DFT results

Compound	Symmetry	System	Method	Remark	Result	observed
diamond (carbon)	-	(111) facet, 10.3 Å layer with hydrogen surface passivation	HSE	-	ionization potential (IP) 4.21 eV	-
orthorhombic Au1 La4 Li1 O8	Cmmm	substitutional strontium on the lanthanum site (site 2 of 2), substituted fraction x = 1/8	PBEsol+D3	doubtful: the moment doesn't fit the electron count, so bands are partly filled on this k-mesh	net spin magnetic moment per cell 0.709 Bohr magnetons; maximum local spin moment 0.056 Bohr magnetons	-
α-hafnium nitride chloride	-	isolated sheet, layer count 1	GGA-PBE	-	calculated minimum direct band gap 2.236 eV	bulk HfNCl (R-3m): smallest direct gap = 4.0 eV (powder, optical spectroscopy)
orthorhombic Al4 Co6 Ta1 Ti1	Pmm2	-	GGA-PBE	-	mass density 7.645 g cm⁻³; mean NN distance 2.521 Å; a-axis lattice constant 2.948 Å; cell parameter along the b axis 5.821 Å; lattice constant c 8.739 Å; avg. distance from Ti to its 8 NNs 2.519 Å	-
2H-tantalum disulfide	P6_3/mmc	isolated sheet, number of layers: 4	PBE+D3(BJ)	-	electron work function 5.96 eV	TaS2 (P63/mmc): work function = 5.6 eV
pyrite-type MgTe2	Pa-3	-	GGA-PBEsol	-	formation energy -0.57 eV per atom	-
B1 magnesium selenide	-	(001) facet, film thickness 10.9 Å	rSCAN	-	ionization potential (IP) 5.68 eV	-
InGa4AlN6	P3m1	neutral N vacancy (site 5 of 6), 36-atom cell, from the pure elements	LDA	doubtful: it includes the strain energy of another functional's geometry	defect formation enthalpy ΔHf 5.93 eV	-
HfSnO4	Cmmm	(010) surface, 10.3 Å film	GGA-PBE	-	ionization potential (IP) 6.95 eV	-
rhombohedral As1 Sb1 Se1 Te2	R3m	isolated sheet, number of layers: 3	PBE+D3(BJ)	-	calculated minimum direct band gap 0.497 eV	-
trigonal Cs1 I2 In1	P-3m1	(10-10) facet, film thickness 4.5 Å	HSE06@PBE	-	calculated minimum direct band gap 3.008 eV	-
rutile germania	P4_2/mnm	substitutional iron on the germanium site, dopant: Fe, 12.5%	GGA-PBEsol	-	net spin magnetic moment per cell 2 Bohr magnetons; maximum local spin moment 1.482 Bohr magnetons	-
Sc3Al2N5	Immm	-	GGA-PBEsol	-	V/N 10.2 Å³ per atom	-
cubic As3 Ga4 P1	P-43m	substitutional antimony on the phosphorus site, substituted fraction x = 1/4	GGA-PBEsol	-	a-axis lattice constant 5.645 Å; average nearest-neighbor distance at the 4-coordinate dopant site 2.598 Å; volume change per atom 2.145 %	-
zinc-blende aluminum nitride	-	neutral interstitial hydrogen, nitrogen-rich, 32 atoms/cell	SevenNet-0 (machine-learned potential)	-	defect formation enthalpy ΔHf 1.34 eV	-
WVS2Se2	P-6m2	Bi substituting for Se, 1 in 8	PBE+D3(BJ)	doubtful	net spin magnetic moment per cell 0.545 Bohr magnetons	-
InGa3P4	R3m	Se substituting for P (site 2 of 4), 1 in 16	GGA-PBE	-	energy of substitution 0.44 eV	-
Se4 Ta1 W1	-	substitutional antimony on the tungsten site in a sheet, dopant: Sb, 25%	r²SCAN	-	average DOS within approximately ±0.4 eV of the Fermi level 0.285 states/eV per atom	-
ilmenite-type magnesium metastannate	-	(11-20) facet, film thickness 10.6 Å	GGA-PBE	doubtful: it includes the strain energy of another functional's geometry	surface energy 1.57 J/m2	-
rhombohedral Cu2 O6 W1 Zr1	R-3	(11-20) facet, film thickness 5.2 Å	GGA-PBEsol	-	electron affinity 3.96 eV	-
B1 magnesium oxide	-	(110) facet, film thickness 10.5 Å	revTPSS	-	surface energy 2.37 J/m2	MgO (Fm-3m): mean surface energy = 1 J/m² (298 K)
cubic Ba3 O4 Sr1	Pm-3m	neutral oxygen vacancy (next to 6 Ba), calculated in a cell of 32 atoms	GGA-PBE	doubtful: the moment doesn't fit the electron count, so bands are partly filled on this k-mesh	net spin magnetic moment per cell 1.704 Bohr magnetons; maximum local spin moment 0.032 Bohr magnetons	-
ferroelectric LiNbO3	R3c	neutral Li interstitial, 40-atom cell, from the pure elements	rSCAN	doubtful: it includes the strain energy of another functional's geometry	defect formation enthalpy ΔHf -0.67 eV	-
orthorhombic Mo1 W2	Cmmm	(100) facet, film thickness 9.0 Å	PW91	doubtful	average DOS within approximately ±0.2 eV of the Fermi level 0.877 states/eV per atom	-
rhombohedral Al1 Ta1	R-3m	neutral tantalum vacancy, tantalum-rich, 32 atoms/cell	revPBE	doubtful: it includes the strain energy of another functional's geometry	defect formation enthalpy ΔHf 1.96 eV	-
hexagonal boron nitride	P-6m2	isolated sheet, layer count 1	r²SCAN	-	ionization potential (IP) 6.05 eV	-
CdBiS2Br	C2/m	(100) surface, 13.3 Å film	r²SCAN	-	mean NN distance 2.598 Å; extent of the slab's atomic coordinates along the surface normal 11.33 Å; minimum distance between any two atoms 2.494 Å	-
hexagonal Nb1 Se1 Te1	P6_3mc	-	rev-vdW-DF2	-	average DOS within approximately ±0.2 eV of the Fermi level 1.022 states/eV per atom	-
CdBiS2Cl	Pnma	(001) surface, 12.5 Å film	GGA-PBEsol	-	mean NN distance 2.559 Å; extent of the slab's atomic coordinates along the surface normal 10.97 Å; minimum distance between any two atoms 2.457 Å	-
rhombohedral Ge3 Sn1	R3m	(11-20) facet, 8.5 Å layer with hydrogen surface passivation	GGA-PBE	-	electron affinity 3.86 eV	-
rhombohedral In2 S1 Se1	R3m	isolated sheet, layer count 1	r2SCAN+D3(BJ)	doubtful	electron affinity 4.41 eV	-
LiIO3	P3	neutral F interstitial, 30-atom cell, from the pure elements	SevenNet-l3i5+D3(BJ) (machine-learned potential)	-	defect formation enthalpy ΔHf -0.23 eV	-